Calculated properties

We ran HSE06 on ordered In0.5Al0.5S (space group Cm) and found that its lattice constant a is 6.059 Å, its lattice constant b is 12.78 Å, its lattice constant c is 6.093 Å, its density is 3.311 g/cm³, its mean distance to the nearest neighbour is 2.415 Å and its β of the conventional cell is 118.9 °.
When SrCaOsH6 (space group F-43m) is calculated with MGGAC (remark: doubtful), the hole mass (harmonic mean over directions) is 7.093 m_e.
When PtCuGaIn (space group F-43m) is calculated with mBEEF, the formation energy is -0.26 eV/atom.
When AuSn4InSb4 (space group P2) (pressure: 1.5 GPa) is calculated with PET-OMAD-S (machine-learned potential), the volume is 25.8 Å³/atom.
When CdHfF6 (space group R-3) is calculated with HSE06, the calculated band gap is 8.07 eV.
When Co4Zn3Sn (space group I4/mmm) is calculated with PBEsol, the volume is 12.1 Å³/atom.
We ran PBEsol on Li3AgLu4Se8 (space group P-3m1) and found that its bulk modulus is 52 GPa.
When HfTiCr4 (space group Pmma) (-1.5% uniaxial strain along [100]) is calculated with PET-OMat-S (machine-learned potential), the volume is 14.1 Å³/atom.
When IrPt6Ag3 (space group P3m1) is calculated with HSE06, the formation energy is 0.05 eV/atom.
We ran vdW-DF3-opt1 on H8As2ClF (space group F-43m) (remark: doubtful) and found that its hole mass (harmonic mean over directions) is 1.026 m_e.
We ran PBEsol on Na3LuCl6 (space group R-3) and found that its formation energy is -2.03 eV/atom.
We ran PBEsol on PdFe2Te4 (space group C2/m) and found that its mean distance from the Fe site to its 6 nearest neighbours is 2.582 Å.
When SOI2 (space group P21/c) (at 1 GPa) is calculated with CAM-B3LYP, the calculated smallest direct gap is 4.648 eV.
When VMnCoNi (space group Pmmm) is calculated with LDA, the net magnetic moment is 0.27 μB/atom.
When HgCd5Se3Te3 (space group Pm) is calculated with SevenNet-0 (machine-learned potential), the shear modulus (Hill average) is 10.00 GPa, the Young's modulus (Hill average) is 27.51 GPa, the Poisson's ratio (Hill average) is 0.376, the longitudinal speed of sound in a polycrystal is 2.958 km/s, the transverse speed of sound in a polycrystal is 1.318 km/s and the elastic Debye temperature is 137.7 K.
When RhCo6Al (space group P-6m2) is calculated with PET-OMat-S (machine-learned potential), the volume is 11.5 Å³/atom.
When TaPt2Ni (space group I4/mmm) is calculated with r²SCAN, the volume is 14.5 Å³/atom.
When KSbF6 (potassium hexafluoroantimonate(V)) (space group R-3) (fixed KUF6 cell) is calculated with HSE06, the calculated band gap is 7.53 eV.
Experiment gives unstrained NbN (δ, cubic, Fm-3m) a band gap of 0 eV (a metal, no gap). When WC-type NbN (space group P-6m2) (+1.5% shear strain between [1-100] and [0001]) is calculated with r²SCAN, the calculated band gap is 0.00 eV.
We ran PBEsol on RbMg4As3 (space group P4/mmm) and found that its mean electron effective mass is 0.36 m_e.
When y-yttrium pyrosilicate is calculated with HSE06, the calculated band gap is 7.07 eV.
When ZrRu2Si3 (space group I4/mmm) is calculated with MACE-MPA-0 (machine-learned potential), the volume is 16.3 Å³/atom.
In the lab, NiTiO3 (R-3) shows a volume of 10.08 Å³/atom (diffraction). We ran r²SCAN on ilmenite nickel(II) titanate (space group R-3) and found that its volume is 10.0 Å³/atom.
We ran vdW-DF2 on Cu2HgSnTe4 (space group I-4) and found that its calculated band gap is 0.00 eV.
When Al6MoO12 (space group R-3) is calculated with LDA, the calculated band gap is 2.39 eV.
We ran HSE06 on Ba3NiN2O (space group P4/mmm) and found that its net magnetic moment is 0.29 μB/atom.
We ran r²SCAN on Mo3RuCN (space group Imm2) (+1% uniaxial strain along [100]) and found that its longest distance from Ru to its first shell of neighbours is 2.141 Å and its mean transverse strain is -0.275 %.
We ran r²SCAN on IrPt5 (space group C2/m) (pressure: 12 GPa) and found that its lattice constant a is 9.071 Å, its lattice constant b is 2.743 Å, its lattice constant c is 7.749 Å, its density is 22.22 g/cm³, its mean distance to the nearest neighbour is 2.710 Å and its shortest distance from Pt to its first shell of neighbours is 2.698 Å.
When W2Ta3Ni (space group Cm) (fixed W2Mo3Ni cell) is calculated with AM05, the density of states within about 0.2 eV of the Fermi level is 0.852 states/eV per atom.
We ran HSE03 on La2Rh4FeBi3 (space group P-4m2) (remark: not the ground state) and found that its calculated band gap is 0.00 eV.
When Mg3SnSi2O8 (space group C2/m) (+2% biaxial strain in the (100) plane) is calculated with PBEsol+D3, the calculated smallest direct gap is 2.643 eV.
We ran r²SCAN on V2CuGe (space group Ama2) and found that its volume is 13.2 Å³/atom.